Calculations on rhombohedral LaAlO3 in R-3c (+2.4% biaxial strain in the (10-10) plane) with B3LYP yield a calculated band gap of 5.65 eV. Experimentally, unstrained LaAlO3 (R-3c) has a band gap of 5.6 eV (single crystal, optical measurement).

With HSE06, we obtain for Sn4MgS5 in R-3m (on the lattice of Pb4MgS5) (remark: doubtful) a calculated band gap of 0.21 eV.

With rMS-RPBEl, we obtain for Ga1 Ni2 Pt1 in I-4m2, No. 119 a calculated band gap of 0.00 eV.

Calculations on As1 Bi1 O4 in Pbcn, No. 60 with HSE06 yield a calculated band gap of 4.29 eV.

With HSE06, we obtain for ScGeSe3 in Cmc21 (+0.5% biaxial strain in the (010) plane) a calculated band gap of 0.00 eV.

With BLYP, we obtain for WC-type HfS ((11-20) biaxial strain, ε = +1.2%) a calculated band gap of 0.00 eV.

Calculations on Cu3 Ti2 in C2/m, No. 12 with WC yield a calculated band gap of 0.00 eV.

With M06-SX, we obtain for LaInO3 in R-3c a calculated band gap of 4.93 eV.